Computed values

GGA-PBEsol gives ScGaO3 [R3c] a calculated electronic band gap of 3.91 eV.

r²SCAN predicts that PbMgF4 [No. 123] has a calculated electronic band gap of 4.08 eV.

GGA-PBE gives BiFeI(100) surface [No. 31] (slab thickness = 5.6 Å) a calculated electronic band gap of 0.00 eV.

RPBE gives GaHf [No. 187] a calculated electronic band gap of 0.00 eV.

LAK gives AuAg3S2(0001) surface [No. 155] (slab thickness = 8.2 Å) a calculated electronic band gap of 1.13 eV.

In the lab, In4Te3 (Pnnm) shows a band gap of 0.46 eV. r²SCAN gives In4Te3 [R-3m] a calculated electronic band gap of 0.00 eV.

GGA-PBE gives Cu5Mn [No. 10] a calculated electronic band gap of 0.00 eV.

r²SCAN gives the (100) surface of CuSn4AuBi4 [C2] (9.9 Å film) a calculated electronic band gap of 0.00 eV.

HSE06@PBE gives AlIn2P2Sb [No. 44] a calculated electronic band gap of 0.95 eV.

HSE06@PBE gives ordered LiAl0.5Ga0.5O2 [No. 7] a calculated electronic band gap of 5.99 eV.

PBE0 gives caesium tin iodide [No. 62] a calculated electronic band gap of 3.44 eV.

RPBE predicts that a (10-10) film of RhBi (about 7 Å thick, with Zn for the outermost Bi) has a calculated electronic band gap of 0.00 eV.

GGA-PBE gives TiMoC2(11-20) surface [No. 187] (slab thickness = 3.6 Å) a calculated electronic band gap of 0.00 eV.

As measured, BiCuOTe (P4/nmm) has a band gap of 0.4 eV (optical measurement). r²SCAN gives BiCuOTe [No. 129] (remark: doubtful: the gap is so narrow that the bands may be crossed or inverted) a calculated electronic band gap of 0.12 eV.

HSE06 predicts that SnSb2Se2Te2 [R3m] (remark: doubtful: the gap is so narrow that the bands may be crossed or inverted) has a calculated electronic band gap of 0.12 eV.

BLYP gives ordered Zr0.5Ti0.5Si(010) surface [No. 26] (slab thickness = 15.4 Å) a calculated electronic band gap of 0.00 eV.

HSE06@PBE predicts that Al3Ga3As4P2 [Cm] has a calculated electronic band gap of 2.04 eV.

Experimentally, TiO2 (I41/amd) has a band gap of 3.14 eV (anatase, powder, single-beam photoacoustic spectroscopy). HSE06 gives anatase titanium(IV) oxide a calculated electronic band gap of 3.57 eV.

Experiment gives bulk SrTaNO2 (tetragonal perovskite, I4/mcm) a band gap of 2.1 eV (powder, diffuse reflectance). GGA-PBEsol gives the (010) surface of SrTaNO2 [Pmc21] (11.5 Å film) a calculated electronic band gap of 1.86 eV.

In the lab, CdTe (F-43m) shows a band gap of 1.44 eV (298 K). TASK gives zinc blende cadmium(II) telluride [No. 216] a calculated electronic band gap of 2.11 eV.

HSE06@PBE gives AlGaAs2 [Cm] a calculated electronic band gap of 1.78 eV.

revPBE predicts that IrNbSi(001) surface [No. 62] (slab thickness = 3.6 Å) has a calculated electronic band gap of 0.00 eV.

In experiments on BiSI (Pnma), the optical gap is 1.58 eV (light polarised E perpendicular to c). HSE06@PBE predicts that demicheleite-(I) (BiSI) [Pnma] has a calculated electronic band gap of 2.46 eV.

GGA-PBE gives LuScO3(001) surface [No. 12] (slab thickness = 11.7 Å) a calculated electronic band gap of 3.96 eV.